Calculated properties

In experiments on HAlO2 (Cmc21), the volume is 8.16 Å³/atom (diffraction). rVV10 predicts that HAlO2 [Cmc21] has a volume of 8.3 Å³ per atom.

HSE06 predicts that the Rh-Sn compound Rh7Sn [Fm-3m] has a volume of 14.2 Å³ per atom.

LDA predicts that chromium silver telluride (CrAg3Te4) [P-43m] has a volume of 30.9 Å³ per atom.

vdW-DF-cx gives the V-W compound V4W [R-3m] a volume of 13.7 Å³ per atom.